formula	symmetry	method	volume [Å³ per atom]	expt.
CdCl2-type cobalt(II) chloride	-	rVV10	20.8	volume 21.09 Å³/atom (diffraction)
As4 In5 P1	R3m	LDA	27.1	-